With r2SCAN meta-GGA, we obtain for SnPbO3 [R-3] (under 9 GPa pressure) a change in volume of -16.22 %. With r2SCAN meta-GGA, we obtain for TaNb3PN3 [Cm] a lowest optical phonon at the zone centre (negative if imaginary) of 161.5 cm⁻¹. Calculations on ordered Sn0.25Ge0.25Si0.5O2 [C2/m] with r²SCAN+rVV10 yield a formation energy of -2.35 eV per atom. Calculations on tetragonal PtS (ε_[100] = -1%, uniaxial) with rVV10 yield a volume of 19.4 Å³ per atom. In the lab, unstrained PtS (P42/mmc) shows a volume of 18.36 Å³/atom (diffraction). Calculations on CoB [Cmcm] with GGA-PBEsol yield an electron-phonon coupling constant λ of 0.187 and an electrons' mean free path at 300 K of 12.34 nm. Calculations on Zr3C2 [P-3m1] with r²SCAN+SOC yield a density of states within about 0.2 eV of the Fermi level of 0.496 states/eV per atom. Calculations on AuInSc2O6 [P-1] with r2SCAN meta-GGA yield a mean distance from In to its 6 nearest neighbours of 2.169 Å. With LAK, we obtain for Ta2ScLaO8 [C2] (remark: doubtful: it includes the strain energy of another functional's geometry) a formation energy of -3.53 eV per atom. With GGA-PBEsol, we obtain for AlGa2BSb4 [R3m] an elastic constant C33 of 129.3 GPa, an elastic constant C44 of 30.49 GPa, a Poisson's ratio (Hill average) of 0.260, a Vickers hardness (empirical estimate) of 5.110 GPa, a longitudinal speed of sound in a polycrystal of 4.431 km/s and a transverse speed of sound in a polycrystal of 2.523 km/s. Calculations on WLuO4 [P2/c] (under 15 GPa pressure) with HSE06 hybrid DFT yield a volume of 11.0 Å³ per atom. With vdW-DF3-opt2, we obtain for ZnSnSrSb2 [Cmc21] a formation energy of -0.43 eV per atom. With rev-vdW-DF2, we obtain for ordered ZrS0.5SeTe0.5 [Cm] (ε_[010] = -0.5%, uniaxial) a computed band gap of 0.00 eV. Calculations on Ti2VAlN2 [Imm2] with v2-sregTM (remark: doubtful: the average over energy may be far from the value at the Fermi level itself, and can even change the other way) yield a density of states within about 0.2 eV of the Fermi level of 0.616 states/eV per atom. With GGA-PBEsol, we obtain for Bi2Hf3 [R-3m] an elastic constant C33 of 148.1 GPa, an elastic constant C44 of 45.22 GPa, a Poisson's ratio (Hill average) of 0.291, a longitudinal speed of sound in a polycrystal of 3.292 km/s, a transverse speed of sound in a polycrystal of 1.787 km/s and an elastic Debye temperature of 205.0 K. Calculations on ordered Cd0.2Zn0.8S0.4Se0.6 [R3m] with r2SCAN meta-GGA yield a mean electron effective mass of 0.14 electron masses. Calculations on CaBa2SiO [C2/m] with r2SCAN meta-GGA yield a formation energy of -1.42 eV per atom.